Simulation summary

[r2SCAN meta-GGA] Mn2SeS (P-6m2): volume per atom = 18 Å3/atom
[r2SCAN meta-GGA] Ca2Cu2I (P63/mmc): volume per atom = 26 Å3/atom
[HSE06 hybrid DFT] indium(II) sulfide (Pnnm): volume per atom = 26 Å3/atom [experimental value: volume 23.29 Å³/atom (diffraction)]
[DFT-LDA] Sc(SCN)S (P21/m): volume per atom = 21 Å3/atom
[optB86b-vdW] Au2BrF (Cmm2): volume per atom = 22 Å3/atom
[r2SCAN+rVV10] AgPbBiSe3 (P3m1): volume per atom = 26 Å3/atom
[r2SCAN meta-GGA] TmHgPb (P-62m): volume per atom = 26 Å3/atom
[r2SCAN meta-GGA] Th4ReAu (I422): volume per atom = 27 Å3/atom
[r2SCAN meta-GGA] LaAgO2 (I41/amd): volume per atom = 17 Å3/atom
[r2SCAN+rVV10] NaPdPCl6 (P-1): volume per atom = 27 Å3/atom
[r2SCAN meta-GGA] Ca5MgSe (R3m): volume per atom = 37 Å3/atom
[r2SCAN+rVV10] YCoC (P42/mmc): volume per atom = 15 Å3/atom
[r2SCAN meta-GGA] CuGaSi2As4 (Pc): volume per atom = 21 Å3/atom
[r2SCAN+rVV10] ZrIBr (P-6m2): volume per atom = 28 Å3/atom
[r2SCAN meta-GGA] Ba2HfSbO6 (Cmmm): volume per atom = 15 Å3/atom
[r2SCAN+rVV10] Ag2TeBr6 (C2/m): volume per atom = 29 Å3/atom
[r2SCAN+rVV10] Li2Si6O13 (Aem2): volume per atom = 13 Å3/atom
[r2SCAN meta-GGA] La4CH2Br2 (R-3m): volume per atom = 23 Å3/atom
[r2SCAN meta-GGA] Ni2Zn3 (P21/m): volume per atom = 12 Å3/atom
[r2SCAN+rVV10] Ba2Cu2HfSe5 (C2/m): volume per atom = 25 Å3/atom
[r2SCAN+rVV10] PdTeBr (P4_2/mmc): volume per atom = 27 Å3/atom
[r2SCAN meta-GGA] CaRhSn2 (Cmcm): volume per atom = 22 Å3/atom
[r2SCAN+D4] ZnWO2Cl4 (Cm): volume per atom = 22 Å3/atom
[r2SCAN meta-GGA] AuSnSb (P2_13), spin polarization neglected: volume per atom = 25 Å3/atom
[DFT (PBEsol)] LiNdTi2O6 (Pmc2_1): volume per atom = 11 Å3/atom
[r2SCAN+rVV10] Mg4Hg3F12 (R3): volume per atom = 15 Å3/atom
[HSE06 hybrid DFT] calcium dichloride (C2/m): volume per atom = 34 Å3/atom [experimental value: CaCl2 (Pnnm): volume 28.09 Å³/atom (diffraction)]
[r2SCAN+rVV10] KH2PO4 (Fdd2): volume per atom = 12 Å3/atom [experimental value: volume 11.85 Å³/atom (diffraction)]
[r2SCAN meta-GGA] Yb2PdCu2Zn4 (C2/m): volume per atom = 17 Å3/atom
[r2SCAN meta-GGA] Ac2PBr (R-3m): volume per atom = 32 Å3/atom
[optB86b-vdW] CdI2 (Pmma): volume per atom = 36 Å3/atom [experimental value: CdI2 (P3m1): volume 35.47 Å³/atom (diffraction)]
[r2SCAN meta-GGA] Cd2ZnSi2O7 (P-42_1m): volume per atom = 12 Å3/atom